rhombohedral Sb2Se3 in R-3m, sheet, 2 layers; rev-vdW-DF2; ionization energy 5.38 eV; vs observed: Sb2Se3 (orthorhombic, Pbnm setting, Pnma): ionisation energy = 5.13 eV ((100) face, XPS valence band edge and secondary electron cut-off)
monoclinic NbTe$_2$ in No. 12, In atom occupying a Nb lattice site (In$_\text{Nb}$) (site 1 of 2), 1 in 9; PBE+D3(BJ); substitution energy E$_{sub}$ 2.60 eV
tetragonal CaNi$_2$Ge$_2$(100) slab in No. 139, 4.0 Å film; DFT (PBEsol); surface energy γ 1.26 J m⁻²
NiGe, (100)-oriented film, about 8 Å thick, with Al for the outermost Ge; DFT (PBE); average nearest-neighbor distance ⟨d$_{NN}$⟩ 2.363 Å; vertical distance between the top and bottom atoms 6.994 Å; first-neighbor distance from a substitutional site to the film's host atoms 2.379 Å
orthorhombic In$_2$AlP$_2$As(100) slab in No. 44, 4.2 Å film; HSE06@PBE; EA 3.35 eV
rhombohedral Zr$_3$CN(0001) slab in No. 148, 15.8 Å film; PET-OMat-S (machine-learned potential); surface energy γ 2.62 J m⁻²
3R-GaSe, two-dimensional crystal, 2 layers; HSE06@PBE; EA 3.62 eV; vs observed: GaSe (phase not stated): electron affinity = 3.35 eV
hexagonal CaFI(11$\bar{2}$0) slab in No. 194, 5.5 Å film; DFT-LDA; EA 1.64 eV
chloromagnesite (MgCl$_2$), two-dimensional crystal, 3 layers; DFT-LDA; EA 2.82 eV
triclinic Sb$_4$As$_3$Br$_3$ in No. 2, neutral Sb vacancy (V$_\text{Sb}$) (site 2 of 2), 40-atom cell, from the pure elements; r2SCAN meta-GGA (remark: doubtful: it includes the strain energy of another functional's geometry); formation energy 0.17 eV
hexagonal Mo$_3$CrN$_4$ in No. 187, Mn atom occupying a Cr lattice site (Mn$_\text{Cr}$), 1 in 4; DFT (PBE) (remark: doubtful: it includes the strain energy of another functional's geometry); substitution energy E$_{sub}$ 0.64 eV
monoclinic In$_2$Al$_2$AsSb$_3$ in No. 6; r2SCAN meta-GGA; a-axis lattice constant 8.879 Å; cell length b 4.415 Å; unit-cell edge length c 12.41 Å